Simulation summary

orthorhombic CaLu2O4 in Pnma / fully quasi-harmonic phonons in HSE06 (with r2SCAN's k-mesh correction) / directionally averaged coefficient of linear thermal expansion at 300 K from HSE06 within the full quasiharmonic approximation 12.1 ppm/K
tetragonal BeZnSn2As4 in I-42m / fully quasi-harmonic phonons in HSE06 (with r2SCAN's k-mesh correction) / directionally averaged coefficient of linear thermal expansion at 300 K from HSE06 within the full quasiharmonic approximation 6.4 ppm/K
scandium orthoaluminate perovskite / fully quasi-harmonic phonons in HSE06 (with r2SCAN's k-mesh correction) / directionally averaged coefficient of linear thermal expansion at 300 K from HSE06 within the full quasiharmonic approximation 7.5 ppm/K [experiment: linear thermal expansion coefficient = 9 10⁻⁶/K (283 to 1373 K, high-temperature X-ray powder diffraction)]
Pb3GeO8 in Immm / hybrid DFT (HSE06) / directionally averaged coefficient of linear thermal expansion at 300 K from HSE06 within the full quasiharmonic approximation 8.2 ppm/K / proportion of the positive thermal expansion contribution cancelled by negative-Grüneisen phonons at 300 K in HSE06 10 % / minimum principal thermal expansivity at 300 K calculated with HSE06 0.3 ppm/K / HSE06 maximum directional coefficient of thermal expansion at 300 K 11.9 ppm/K